DFT results

## cubic InLiSn (space group F-43m, no. 216)
HSEsol results
atomic volume: 22 Å³/atom
observed: volume 24.80 Å³/atom (diffraction)

## monoclinic K3AgZn2Se4 (space group Cm, no. 8)
BLYP results
m_e*: 0.21 m_0

## InSnF5 (space group Immm), -0.75% biaxial strain in the (001) plane
PBEsol results
remark: without LO-TO splitting
maximum zone-center phonon frequency (no LO-TO splitting): 557 cm-1

## rhombohedral Au2ZnSb (space group R3m, no. 160)
PBEsol results
mean density of states in a window of roughly ±0.2 eV centred on E_F: 0.360 states/eV per atom
⟨v_F⟩: 8.836 10⁵ m/s
G_VRH: 13.79 GPa
polycrystalline Young's modulus (Hill): 39.47 GPa
elastic modulus C11: 97.75 GPa
elastic modulus C12: 89.46 GPa

## tetragonal AgGaGeS4 (AGGS) (space group I-4, no. 82)
r²SCAN results
orientationally averaged effective hole mass (harmonic average): 1.443 m_0

## tetragonal MoRh (space group P4/mmm, no. 123)
HSE06 results
lowest zone-center optical phonon frequency (negative if imaginary): 147.1 cm-1

## monoclinic AgZnAlSe3 (space group Cm, no. 8)
LDA results
formation energy: -0.6 eV per atom

## rhombohedral MgCu2S2 (space group R-3m, no. 166)
PBEsol results
lowest zone-center optical phonon frequency (negative if imaginary): 68.95 cm-1

## CsCl-type PdIn
r²SCAN results
a: 3.267 Å
volumetric mass density: 10.54 g/cm^3
mean NN distance: 2.829 Å
min. Pd–1NN distance: 2.829 Å
distance from palladium to the furthest atom in its first coordination sphere: 2.829 Å
observed: a = 3.22 Å (CsCl type)

## InGa7P8 (space group R3m)
r²SCAN results
lowest zone-center optical phonon frequency (negative if imaginary): 38.55 cm-1
average κ_L at 300 K: 46.91 W/m-K
κ_L perpendicular to c at 300 K: 56.07 W/m-K
lattice contribution to the c-axis thermal conductivity at 300 K: 28.60 W/m-K
average lattice thermal conductivity of the isotopically pure crystal at 300 K: 49.87 W/m-K

## Nb6InBi (space group Pm-3)
PET-OMAD-S (machine-learned potential) results
formation energy: 0.0 eV per atom

## cubic AgTeF6 (space group Fm-3m, no. 225), (111) biaxial strain, ε_∥ = +2.4%, ε_⊥ = 0
PBEsol results
mean density of states in a window of roughly ±0.2 eV centred on E_F: 0.181 states/eV per atom
E_strained − E_unstrained: 5.938 meV atom⁻¹
mean in-plane normal stress in the tension-positive convention: 1.843 GPa

## orthorhombic Cs2Pt3Se4 (space group Fmmm, no. 69)
SevenNet-l3i5 (machine-learned potential) results
maximum zone-centre vibrational frequency of the computational cell: 261.5 cm-1

## trigonal ZrPd2O6 (space group P-31m, no. 162), -1% strain applied along the [1-100] axis
ωB97X results
remark: doubtful: the k-points may have missed a band edge, or a crossing of bands
calculated electronic band gap: 7.7 eV

## tetragonal Cs2YbCl4 (space group I4/mmm, no. 139), (001) biaxial strain, ε = +0.75%
PBEsol results
lowest zone-center optical phonon frequency (negative if imaginary): 37.23 cm-1

## CuAgIn4 (space group P4/mmm)
WC results
atomic volume: 22 Å³/atom

## trigonal ordered In0.5Al1.5NAs (space group P3m1, no. 156)
LDA results
mean density of states in a window of roughly ±0.2 eV centred on E_F: 0.103 states/eV per atom

## orthorhombic ordered Ba0.25Sr0.5Ca0.25S (space group Cmmm, no. 65)
CAM-B3LYP results
atomic volume: 28 Å³/atom

## roquesite (copper indium sulfide)
r²SCAN results
calculated minimum direct energy gap: 0.358 eV
observed: band gap 1.53 eV (bulk)

## monoclinic ordered Lu2Se2.5S0.5 (space group Pm, no. 6)
r²SCAN results
formation energy: -2.1 eV per atom

## tetragonal LaAuO (space group P4/nmm, no. 129)
HISS results
atomic volume: 21 Å³/atom

## tetragonal MgAg2SiS4 (space group I-42m, no. 121)
vdW-DF3-opt1 results
atomic volume: 21 Å³/atom

## Hf2SnS5Te (space group P1)
r2SCAN+D3(BJ) results
lowest zone-center optical phonon frequency (negative if imaginary): 53.75 cm-1

## trigonal Ge2Si (space group P-3m1, no. 164), (0001) biaxial strain, ε = +1.5%
r2SCANh results
calculated electronic band gap: 0.9 eV

## tetragonal Ta3Pd2 (space group I4/mmm, no. 139)
PBEsol results
(ρλ)_ab: 7.675 10⁻¹⁶ Ω m²
ρ_0λ along c: 18.15 10⁻¹⁶ Ω m²
VRH Poisson's ratio: 0.361

## triclinic Nb2N2SO (space group P-1, no. 2)
LDA results
formation energy: -1.5 eV per atom

## rhombohedral CsSnP (space group R3m, no. 160)
PBEsol results
remark: without LO-TO splitting
maximum zone-center phonon frequency (no LO-TO splitting): 286 cm-1

## WVSi2C4 (space group P3m1)
vdW-DF-cx results
calculated electronic band gap: 0.0 eV

## rhombohedral CsIBr6 (space group R-3m, no. 166), using the CsICl6 cell parameters
PBEsol results
lowest zone-center optical phonon frequency (negative if imaginary): -29.54 cm-1

## orthorhombic Ba2Cd2Au4ZnAg (space group C222, no. 21)
HISS results
atomic volume: 25 Å³/atom

## tetragonal LaCo2Ga2B (space group P4/mmm, no. 123), shear strain of +3.38% between the [100] and [001] directions
HSE06 results
magnetization M: 0.3 Bohr magnetons per atom

## tetragonal LiAu5Al (space group P4/mmm, no. 123)
PBEsol results
electron-phonon resistivity at 300 K: 8 uOhm cm